First-principles data

Within PBEsol, tetragonal ScH<sub>2</sub>F (P4/mmm, no. 123) is found to have a direction-averaged hole mass m<sub>h</sub> (harmonic mean) of 0.630 m_e, a Hill shear modulus of 26.62 GPa, an aggregate Young's modulus Y (VRH) of 69.22 GPa, a stiffness matrix element C11 of 119.0 GPa and a stiffness matrix element C12 of 4.01 GPa. elpasolite CLLB was studied in PBE, where its ΔE<sub>f</sub> equals -1.96 eV atom⁻¹. In experiments on unstrained MgS (Fm-3m), the refractive index is 2.271 (at 589 nm, 298 K). In experiments on unstrained MgS (rock-salt, Fm-3m), the electronic permittivity is 5.11. Within r2SCAN, rock-salt magnesium sulfide (Fm-3m, no. 225) ([001], [110] shear strain component = +3.6%) is found to have an ε<sub>∞</sub> (isotropic average) of 4.903 and an isotropically averaged refractive index n(λ → ∞) of 2.214. Within PET-OMat-S (machine-learned potential), 2H-SiC (P63mc) is found to have a lowest Γ-point phonon frequency excluding acoustic modes (imaginary reported as negative) of 256.3 cm⁻¹. Within MACE-MPA-0+D3(BJ) (machine-learned potential), monoclinic magnesium cadmium zinc oxide (MgCdZnO<sub>3</sub>) (Cm, no. 8) is found to have an atomic volume of 13.3 Å^3/atom. Measurements on ZrSiO4 (I41/amd) find a volume of 10.86 Å³/atom (diffraction). Within PBE, ZrSiO4 (Imm2) is found to have an atomic volume of 24.3 Å^3/atom. Within r2SCAN+D3(BJ), trigonal Cd<sub>4</sub>Zn<sub>4</sub>S<sub>7</sub>Se (P3m1, no. 156) is found to have an atomic volume of 22.5 Å^3/atom. Within PBEsol, CoNi2Si6 (P-3m1) (-3% biaxial strain in the (0001) plane) is found to have a strain perpendicular to the (0001) plane of 1.819 %. tetragonal magnesium cadmium zinc oxide (Mg<sub>2</sub>CdZnO<sub>4</sub>) (P4/mmm, no. 123) (P4mm-type order, 57% pairs of dissimilar atoms) was studied in PBE0@PBE, where its theoretical E<sub>g</sub> equals 2.94 eV. As measured, RuZr (Pm-3m) has a volume of 17.21 Å³/atom (diffraction). B2 RuZr was studied in PBEsol, where its atomic volume equals 16.9 Å^3/atom. Within r2SCAN, orthorhombic Cu-Zn-Bi compound Cu<sub>6</sub>ZnBi (Pmm2, no. 25) ((010) in-plane biaxial strain of -2%) is found to have an atomic volume of 13.9 Å^3/atom. Sr2TiTaO6 (P4/mmm) (+2.25% shear strain between [110] and [001]) was studied in PBE, where its density of states within about 0.2 eV of the Fermi energy equals 0.221 states/eV per atom, its energy difference ΔE with respect to the unstrained lattice equals 1.660 meV atom⁻¹ and its τ equals 1.846 GPa. monoclinic lutetium scandium manganese oxide (LuScMn<sub>4</sub>O<sub>8</sub>) (C2/m, no. 12) was studied in r2SCAN (remark: not the ground state), where its net magnetization equals 1.29 μ_B/atom. orthorhombic indium aluminum nitride (InAl<sub>2</sub>N<sub>3</sub>) (Immm, no. 71) (using the GaAl<sub>2</sub>N<sub>3</sub> cell parameters) was studied in PBE, where its average distance from each atom to its closest neighbor equals 1.982 Å and its In-site bond length averaged over the 6 nearest neighbours equals 2.154 Å. Within TPSS, cubic calcium hydride fluoride (F-43m, no. 216) (remark: doubtful) is found to have an electron effective mass m* of 2.82 m_e. Within LDA, Sr2PdCdO4 (P4/mmm) is found to have a theoretical E<sub>g</sub> of 0.00 eV.